rhombohedral LaAlO3 [R-3c], +1.2% uniaxial strain along [1-100] by rMGGAC => theoretical bandgap energy 4.2 eV; vs observed: unstrained LaAlO3 (R-3c): band gap = 5.6 eV (single crystal, optical measurement)